DFT results

Q: What does r2SCAN+U give for K3Co3GeO8 (P-4, #81)?
A: The volume per atom is 16 Å³ per atom.

Task: estimate the r2SCAN result for Al3V(OH)12 (P1, #1).
Answer: volume per atom 7 Å³ per atom

Q: What does r2SCAN give for Li11Co2N7 (C2, #5) (no spin)?
A: The volume per atom is 9 Å³ per atom.

Q: What does r2SCAN+rVV10 give for W3TeSe2S3 (Cmc21, #36)?
A: The volume per atom is 21 Å³ per atom.

Task: estimate the r2SCAN+D3 result for La2IrI2 (R-3m, #166).
Answer: volume per atom 35 Å³ per atom

Q: What does HSE06 give for Cu3(NH3)4Br4 (I4/m)?
A: The volume per atom is 14 Å³ per atom.

Q: What does r2SCAN+rVV10 give for InTe2 (P-3m1, #164)?
A: The volume per atom is 30 Å³ per atom.

Task: estimate the r2SCAN result for ThTa7N2 (P4/mmm, #123).
Answer: volume per atom 17 Å³ per atom

Task: estimate the r2SCAN result for MnGaSi (P4/nmm).
Answer: volume per atom 14 Å³ per atom

Task: estimate the r2SCAN+rVV10 result for CoTeBr (P3m1, #156).
Answer: volume per atom 23 Å³ per atom

Task: estimate the r2SCAN result for LuMg2Rh (Cmcm).
Answer: volume per atom 21 Å³ per atom

Q: What does r2SCAN give for YHfF7 (P21)?
A: The volume per atom is 15 Å³ per atom.

Task: estimate the PBE result for LaBiO2Te (Cmcm, #63).
Answer: volume per atom 22 Å³ per atom

Q: What does r2SCAN+rVV10 give for Si2N2H3Cl13 (P1, #1)?
A: The volume per atom is 23 Å³ per atom.

Task: estimate the r2SCAN result for LuPtHg (P63/mmc, #194).
Answer: volume per atom 21 Å³ per atom

Q: What does r2SCAN give for Cs3Rb4Ba2Ni (C2/m, #12)?
A: The volume per atom is 85 Å³ per atom.

Q: What does r2SCAN give for W3P2 (P-4m2, #115)?
A: The volume per atom is 15 Å³ per atom.

Task: estimate the r2SCAN result for Au2Sn4P3 (R-3m).
Answer: volume per atom 23 Å³ per atom

Task: estimate the r2SCAN result for NaSrTlSn (F-43m, #216).
Answer: volume per atom 30 Å³ per atom

Task: estimate the r2SCAN+U result for CeU2O6 (P-3m1, #164).
Answer: volume per atom 14 Å³ per atom

Task: estimate the r2SCAN result for LiReF5 (P-1, #2).
Answer: volume per atom 12 Å³ per atom

Task: estimate the r2SCAN result for Li3Cu2As2 (R-3m, #166).
Answer: volume per atom 15 Å³ per atom

Task: estimate the r2SCAN result for Pd(BF4)F3 (P2/c, #13).
Answer: volume per atom 14 Å³ per atom

Q: What does r2SCAN give for W2FeCoSi2 (Ama2, #40) (no spin)?
A: The volume per atom is 12 Å³ per atom.

Task: estimate the r2SCAN result for NaFe4O2N3 (Cmc21, #36).
Answer: volume per atom 12 Å³ per atom

Task: estimate the r2SCAN+rVV10 result for Cs2NiI4 (P21/m, #11).
Answer: volume per atom 44 Å³ per atom

Q: What does PBE give for DyNiGa (Pnma, #62)?
A: The volume per atom is 18 Å³ per atom.

Q: What does r2SCAN give for GdYB4C4 (P4/m)?
A: The volume per atom is 10 Å³ per atom.

Q: What does r2SCAN+rVV10 give for (H3O)Mg(SO3F)3 (R3, #146)?
A: The volume per atom is 13 Å³ per atom.

Task: estimate the PBE result for α-Na3Hg (P63/mmc, #194).
Answer: volume per atom 31 Å³ per atom

Task: estimate the r2SCAN result for CuF2 (Pbca, #61).
Answer: volume per atom 11 Å³ per atom
Measurements on CuF2 (P21/c) find a volume of 11.57 Å³/atom (diffraction).

Task: estimate the LAK result for K2SrP6 (P6/mmm, #191).
Answer: volume per atom 29 Å³ per atom